{"compound": "ZrMoN2", "space_group": "P4/mmm, no. 123", "system": "using the HfZrN2 cell parameters", "method": "vdW-DF-C09", "electronic DOS in a window of about ±0.2 eV centered on the Fermi energy [states/eV per atom]": 0.748, "mean Fermi velocity ⟨vF⟩ [10⁵ m/s]": 4.551}
{"compound": "cadmium orthosilicate", "space_group": "I-42d, no. 122", "method": "HSE06@PBE", "theoretical band gap [eV]": 3.06}
{"compound": "niobium pentachloride", "space_group": "P21/c, no. 14", "method": "r²SCAN+D3(BJ)-ATM", "total energy with respect to the I4/m structure [meV atom⁻¹]": -52.35}
{"compound": "MnIr3O4F6", "space_group": "Fm-3m", "method": "PBE+U", "largest atomic spin magnetic moment [μ_B]": 4.730}
{"compound": "WC-type vanadium carbide", "system": "under biaxial strain of -1% in the (0001) plane", "method": "PBEsol", "(0001) out-of-plane strain [%]": 0.508}
{"compound": "wurtzite indium arsenide", "space_group": "P63mc, no. 186", "method": "PET-MAD-S 1.6+D3(BJ) (machine-learned potential)", "remark": "without LO-TO splitting", "highest Γ-point phonon frequency [cm-1]": 214, "measured": "InAs (P63mc): highest zone-centre phonon 217.2 cm⁻¹ (nanostructure, 78 K, Raman scattering)"}
{"compound": "ordered W0.75Mo0.25Si2", "space_group": "C2/m, no. 12", "system": "+3% biaxial strain parallel to (010), zero out-of-plane strain", "method": "PBEsol", "theoretical band gap [eV]": 0.00}
{"compound": "CaSr2F6", "space_group": "Immm, no. 71", "method": "PBEsol", "remark": "doubtful", "directional harmonic mean hole mass ⟨1/mh*⟩⁻¹ [m_0]": 2.381}
{"compound": "rubidium fluoride", "space_group": "Fm-3m, no. 225", "system": "uniaxial strain ε = +2% along [110]", "method": "LDA", "static dielectric constant": 6.1, "measured": "unstrained RbF (Fm-3m): static permittivity 5.99 (4.2 K)"}
{"compound": "FeTa2O6", "space_group": "P42/mnm", "system": "spins ferromagnetic", "method": "mBJ", "magnetic moment per atom [μB/atom]": 0.44}
{"compound": "tetragonal tungsten monoboride", "system": "uniaxial strain ε = -3% along [001]", "method": "r²SCAN", "electronic DOS in a window of about ±0.2 eV centered on the Fermi energy [states/eV per atom]": 0.282, "E_strain [meV atom⁻¹]": 15.73, "σ (uniaxial, tension positive) [GPa]": -16.50}
{"compound": "W3TaO8", "space_group": "Pmmm, no. 47", "system": "under biaxial strain of -2.25% in the (100) plane", "method": "LDA", "electronic DOS in a window of about ±0.4 eV centered on the Fermi energy [states/eV per atom]": 0.424}